Simulation summary

Formula	Space group	Case	Theory	Calculated band-gap energy [eV]	experiment
(1 1 0) fergusonite lutetium niobate surface	No. 15	thickness t = 14.0 Å	sX-LDA	5.0	-
(1 0 0) NSZr4 surface	No. 109	thickness t = 7.9 Å	HISS	0.0	-
Cr2K2O8Sr	No. 166	-	hybrid DFT (HSE06)	4.4	-
MoNi2Cu	P4/mmm	-	hybrid DFT (HSE06)	0.0	-
NiPdSn2	No. 164	-	BEEF-vdW	0.0	-
MoRuV	No. 129	-	r2SCAN+SOC	0.0	-
PS3Zn	No. 148	-	DFT (LDA)	1.9	PS3Zn (C2/m): band gap = 3.5 eV
Cl4Cs2F2Mn	No. 139	-	hybrid DFT (HSE06)	2.1	-
(1 0 0) AuGe2Zr2 surface	No. 127	thickness t = 13.6 Å	r2SCAN+SOC	0.0	-
SSeSn	No. 186	-	PBE0@PBE	2.1	SSeSn (alloy, P-3m1): band gap = 1.59 eV (nanostructure, diffuse reflectance)
Ge2HfZr	No. 26	-	DFT (PBEsol)	0.0	-
AlB2-type VB2	P6/mmm	(10-11) surface, 3.9 Å film	hybrid DFT (HSE06)	0.0	bulk VB2 (P6/mmm): band gap = 0 eV (a metal, no gap)
(1 0 0) AlBaGaTe4 surface	No. 125	thickness t = 12.6 Å	hybrid DFT (HSE06)	2.2	-
PtSe4Ta2Te2	No. 12	-	hybrid DFT (HSE06)	0.0	-
Sc2CuAgO4	C2/m	-	hybrid DFT (HSE06)	3.6	-
BiHfMg	-	(100) thin film, approximately 11 Å in thickness, {110}-oriented with respect to the parent tetragonal axes	hybrid DFT (HSE06)	0.0	-